DFT results

Compound & Space group & System & Functional & Remark & Result & experiment \\
\hline
orthorhombic In$_3$GaN$_3$As & Amm2 & +3% shear deformation between [001] and [100] & SevenNet-l3i5 (machine-learned potential) & - & strain energy E$_s$ 2.232 meV per atom; shear stress σ$_s$ 1.346 GPa & - \\
trigonal InGaPAs & P3m1 & - & GGA-PBE & - & lattice parameter along the a axis 4.119 Å; unit-cell edge length c 6.838 Å; theoretical density 4.800 g/cm³; mean NN distance 2.510 Å & - \\
In3GaSe3S & P3m1 & - & GW (G0W0@PBEsol) & - & calculated bandgap energy 1.0 eV & - \\
orthorhombic La$_2$Ag$_3$Au$_3$Al$_4$ & Amm2 & - & MACE-MPA-0 (machine-learned potential) & - & V/N 20 Å3/atom & - \\
orthorhombic MnFe$_3$Pt$_2$Pd$_2$ & Pmmm & +2.4% [100] uniaxial strain, lateral dimensions fixed & MACE-MPA-0 (machine-learned potential) & - & strain energy E$_s$ 5.611 meV per atom; uniaxial normal stress (compression negative) 5.211 GPa & - \\
orthorhombic Ga$_2$AlAs$_3$ & Imm2 & under biaxial strain of -0.75% in the (001) plane & r²SCAN & - & largest Al–ligand distance in the first coordination shell 2.451 Å; strain perpendicular to the (001) plane 0.663 % & - \\
Zr2HfCN2 & I4/mmm & - & SCAN & - & electronic DOS in a window of about ±0.2 eV centered on the Fermi energy 0.240 states/eV per atom & - \\
tetragonal ZrTiO$_4$ & P$\bar{4}$m2 & - & GGA-PBE & - & calculated bandgap energy 2.4 eV & ZrTiO4 (alloy, Pbcn): band gap = 3.65 eV (diffuse reflectance at room temperature) \\
tetragonal Sr$_2$CdWS$_6$ & I4/m & - & PET-OMat-S (machine-learned potential) & without LO-TO splitting & highest optical phonon frequency at Γ 404 cm^-1 & - \\
TiGeO4 & Cmmm & +0.8% biaxial strain in the (001) plane & GGA-PBE & - & strain energy E$_s$ 1.167 meV per atom; average in-plane stress (tensile positive) 2.605 GPa & - \\
tetragonal GeBi$_2$Te$_4$ & I$\bar{4}$m2 & - & GFN1-xTB (tight binding) & without LO-TO splitting & highest optical phonon frequency at Γ 148 cm^-1 & GeBi2Te4 (R-3m): highest zone-centre phonon = 152 cm⁻¹ (single crystal, 300 K, Raman scattering) \\
PbSb2Te4 & R-3m & - & optB88-vdW & - & calculated smallest direct gap 0.323 eV & - \\
hexagonal MnCoP & P$\bar{6}$2m & - & MACE-MPA-0 (machine-learned potential) & - & E$_{form}$ -0.7 eV per atom & - \\
SrBeTiPb2 & P4/nmm & +1.5% biaxial strain in the (001) plane & PET-OMat-S (machine-learned potential) & - & strain energy E$_s$ 2.900 meV per atom; average in-plane stress (tensile positive) 1.168 GPa & - \\
tetragonal BaTiO$_3$ & - & P = 8 GPa & PET-OMAD-S+D3(BJ) (machine-learned potential) & doubtful; without LO-TO splitting & highest optical phonon frequency at Γ 500 cm^-1 & BaTiO3 (P4mm) at ambient pressure: highest zone-centre phonon = 519 cm⁻¹ (polycrystal, Raman) \\
L10 NiFe & - & initial space group P4/mmm & PET-OMat-S (machine-learned potential) & - & V/N 11 Å3/atom & volume = 11.49 Å³/atom (diffraction) \\
tetragonal MnFePtNi & P4mm & - & DFT-LDA & doubtful: it relaxed to a cell whose proportions differ from the given one's by over 8% & electronic DOS in a window of about ±0.2 eV centered on the Fermi energy 1.314 states/eV per atom; Fermi velocity averaged over the Fermi surface 2.177 10⁵ m/s; electron spin polarization in an energy window around E$_F$ 21.75 %; largest atomic spin magnetic moment 2.463 μ_B & - \\
hexagonal Ru$_4$HgPb & P$\bar{6}$m2 & - & MACE-MPA-0 (machine-learned potential) & - & elastic constant C$_{44}$ 22.07 GPa & - \\
WTi2ZrN4 & P2/m & - & PET-OMat-S (machine-learned potential) & without LO-TO splitting & highest optical phonon frequency at Γ 556 cm^-1 & - \\
TlInTe3 & R3m & - & DFT-LDA & without LO-TO splitting & highest optical phonon frequency at Γ 126 cm^-1 & - \\
β-CoAl & - & - & r2SCAN+rVV10 & - & V/N 11 Å3/atom & - \\
rhombohedral KLiNb$_2$O$_6$ & R32 & - & GGA-PBEsol & - & electron effective mass 0.48 m_0 & - \\
monoclinic Al$_5$PAs$_2$Sb$_2$ & Cm & at the lattice parameters of Ga$_5$PAs$_2$Sb$_2$ & PBEsol0 & - & calculated bandgap energy 2.2 eV & - \\
trigonal Ba$_3$O$_2$Se & P$\bar{3}$m1 & - & r²SCAN & - & m$_h$* (harmonic average over directions) 0.841 m_0 & - \\